MACE-MPA-0 (machine-learned potential) predicts that europium(II) carbonate (EuCO3) (space group R3m, rhombohedral) has a volume per atom of 13.2 Å3/atom.
r2SCAN+D4 gives K3NaTe2O6 (space group P-3, trigonal) a volume per atom of 18.0 Å3/atom.
DFT (PBE) gives Fe2Pt3Ni3 (space group Pmm2, orthorhombic) (+1.6% biaxial strain in the (001) plane) a volume per atom of 13.4 Å3/atom.
PBE+U gives Na2LiGdGa8 (space group P6/mmm, hexagonal) a volume per atom of 21.0 Å3/atom.
DFT (PBE) gives NbWCr2N2 (space group P4mm, tetragonal) a volume per atom of 11.0 Å3/atom.
DFT (PBE) predicts that KAgGeS3 (space group P21, monoclinic) has a volume per atom of 26.7 Å3/atom.
DFT-LDA predicts that GaAl4Sb5 (space group R3m) has a volume per atom of 28.3 Å3/atom.
DFT (PBE) gives SnGeSiO6 (space group P2, monoclinic) a volume per atom of 17.7 Å3/atom.
DFT (PBEsol) gives KLiMn3O6 (space group C2, monoclinic) a volume per atom of 11.6 Å3/atom.
DFT (PBEsol) predicts that Li2PtGa (space group F-43m, cubic) has a volume per atom of 13.6 Å3/atom. Measurements on it find a volume of 13.97 Å³/atom (diffraction).
WC gives thallium indium disulfide-III (space group P63/mmc, hexagonal) a volume per atom of 23.7 Å3/atom. Experimentally, TlInS2 (P63/mmc) has a volume of 23.43 Å³/atom (diffraction).
r2SCAN+rVV10+SOC gives TaNbN2 (space group P-6, hexagonal) a volume per atom of 11.4 Å3/atom.
MACE-MPA-0 (machine-learned potential) gives IrCu4Al7 (space group Pmmm, orthorhombic) a volume per atom of 16.2 Å3/atom.
DFT (PBEsol) predicts that Al4Sb3As (space group Amm2, orthorhombic) (+1.6% biaxial strain in the (001) plane) has a volume per atom of 27.9 Å3/atom.
PET-MAD-S 1.6 (machine-learned potential) predicts that HZO (HfZrO4) (space group P-4m2, tetragonal) has a volume per atom of 11.2 Å3/atom.
DFT (r2SCAN) gives In2GaYN4 (space group Pm, monoclinic) (at 1.5 GPa) a volume per atom of 14.9 Å3/atom.
DFT (PBEsol) gives SnGe9 (space group Imm2, orthorhombic) (at 6 GPa) a volume per atom of 22.2 Å3/atom.
WC predicts that KCsClI (space group P4/mmm) (at 2 GPa) has a volume per atom of 40.2 Å3/atom.
DFT (PBE) predicts that Ga2AsSb (space group P3m1, trigonal) has a volume per atom of 26.9 Å3/atom.
DFT (PBEsol) predicts that Ti2PtZn (space group P4/mmm, tetragonal) has a volume per atom of 15.1 Å3/atom.
r2SCAN+rVV10 gives hcp lithium metal (space group P63/mmc, hexagonal) a volume per atom of 21.0 Å3/atom. Measurements on it find a volume of 21.34 Å³/atom (78 K, diffraction).
DFT (PBE) predicts that Co2SnBi (space group P21, monoclinic) (at 4 GPa) has a volume per atom of 17.0 Å3/atom.
rigid-ion Morse (force field) predicts that Mg2TiGeO6 (space group R3, rhombohedral) (+0.8% biaxial strain in the (0001) plane) has a volume per atom of 10.4 Å3/atom.
DFT (PBE) predicts that GeSi6C7 (space group I-4m2, tetragonal) has a volume per atom of 10.7 Å3/atom.